{"compound": "Ti4Pt3CoSi8", "space_group": "Pm", "method": "optB88-vdW", "mean density of states in a window of roughly ±0.4 eV centred on EF [states/eV per atom]": 0.631}
{"compound": "L12 AuPd3", "method": "PBE", "volume per atom [Å³ per atom]": 16.0}
{"compound": "SrFCl", "space_group": "P4/nmm", "method": "revPBE+D3(BJ)", "bulk modulus K [GPa]": 47, "measured": "bulk modulus 61 GPa"}
{"compound": "GeBiSbTe4", "system": "sheet", "method": "PBE", "lattice parameter a [Å]": 4.324, "mean distance to the closest neighbouring atom [Å]": 3.025, "distance between the outermost atomic planes [Å]": 10.96, "minimum distance from Bi to its nearest neighbors [Å]": 3.058, "longest Bi–neighbour distance in the first coordination sphere [Å]": 3.283}
{"compound": "WSSe", "space_group": "P-3m1", "system": "+2.4% uniaxial strain along [1-100], other dimensions held", "method": "PBE0", "calculated energy band gap [eV]": 1.92, "measured": "WSSe (P3m1): optical gap 1.89 eV (film, 1 layer, 4 K, reflectance contrast and photoluminescence)"}
{"compound": "Sr2HfMnO6", "space_group": "P4/mmm", "system": "+1.2% biaxial strain in the (001) plane", "method": "PBEsol", "remark": "not the ground state", "(001) out-of-plane strain [%]": -0.529}
{"compound": "B3PAsSb", "space_group": "P3m1", "method": "PBEsol", "remark": "without LO-TO splitting", "highest phonon wavenumber at q = 0 (without LO–TO splitting) [cm^-1]": 778}
{"compound": "intermetallic CoFe", "space_group": "Imma", "system": "biaxially strained by +0.8% in the (001) plane", "method": "EAM (force field)", "energy relative to the unstrained structure [meV atom⁻¹]": 1.567, "average in-plane stress (tensile positive) [GPa]": 2.701}
{"compound": "ordered ScTa0.5Nb0.5O4", "space_group": "P2", "method": "PET-OMat-S (machine-learned potential)", "volume per atom [Å³ per atom]": 12.0}
{"compound": "lanthanum cobalt nickel silicide La3Co2Ni11Si2", "space_group": "Cmmm", "method": "PBE", "magnetic moment [μ_B/atom]": 0.10}
{"compound": "vanadium tantalum silicide VTaSi2", "space_group": "Pmmm", "system": "under 5 GPa", "method": "revPBE", "calculated energy band gap [eV]": 0.00}
{"compound": "cesium rubidium platinum iodide CsRbPtI6", "space_group": "F-43m", "system": "biaxially strained by -1.6% in the (111) plane", "method": "r2SCAN", "energy relative to the unstrained structure [meV atom⁻¹]": 1.867, "average in-plane stress (tensile positive) [GPa]": -0.448}